Computed values

At the HSE06+D3 level, CuB2O4 (I-42d) shows a total (electronic + ionic) dielectric constant of 5.7. In the lab, CuB2O4 (I-42d) shows a static permittivity of 5.3 (tetragonal, ceramic, 293 K, terahertz time domain spectroscopy).

At the r2SCAN+rVV10 level, H4B2O4 (P21/c) shows an E_form of -1.44 eV atom⁻¹. In experiments on H4B2O4 (phase not stated), the formation enthalpy is -1410 kJ/mol, or -1.461 eV/atom (single crystal, 298.15 K, solution reaction calorimetry).

At the MS2 level, CsSmGeSe4 (P212121) shows an atomic volume of 31.9 Å3/atom. When CsSmGeSe4 (P212121) is measured, the volume is 31.04 Å³/atom (298 K, diffraction).

At the LAK level, AgAuTe4 (P2/c) shows an isotropic shear modulus of 14.4 GPa, an isotropic modulus of elasticity E of 36.6 GPa, a Poisson's ratio (polycrystalline average) of 0.272, an elastic constant C11 of 50.5 GPa, an elastic constant C12 of 19.1 GPa and an elastic constant C13 of 20.8 GPa.

According to DD-r2SCANH with spin-orbit coupling, NaCl-type BaTe (on the r2SCAN+rVV10 structure) has a calculated smallest direct gap of 2.97 eV.

At the r2SCANh level, pyrite-type RuS2 (Pa-3) (on the r2SCAN structure) shows a calculated band gap of 1.53 eV. Experiment gives RuS2 (Pa-3) a band gap of 1.4 eV.

According to BLYP, FeB-type LaSi has a unit-cell parameter a of 8.618 Å, a cell length b of 4.086 Å and a cell parameter along the c axis of 6.160 Å. Experiment gives it a = 8.392, b = 3.999, c = 6.062 Å (X-ray diffraction, on the paper's own axes).

At the revPBE+D3 level, SnHf2C MAX phase (P63/mmc) shows an elastic constant C33 of 265 GPa, an elastic constant C44 of 112 GPa and an elastic constant C66 of 101 GPa.

At the RPBE level, Ba3P3O10Cl (Pca21) shows a calculated band gap of 5.28 eV.

According to SCAN, Li2O (Fm-3m) has an isotropic shear modulus of 76.9 GPa, an isotropic modulus of elasticity E of 179 GPa, a Poisson's ratio (polycrystalline average) of 0.163, an elastic constant C11 of 225 GPa, an elastic constant C12 of 20.0 GPa and an elastic constant C13 of 20.0 GPa. Experiment gives it a Young's modulus of 140 GPa (ceramic), a C11 of 216 GPa and a C12 of 21.5 GPa (300 K, inelastic neutron scattering).

According to r2SCAN+rVV10, Mo10Ag6O33 (P-1) has a calculated smallest direct gap of 1.98 eV.

At the revPBE+D3 level, Sn2Ga2S5 (Pna21) shows a calculated smallest direct gap of 1.50 eV.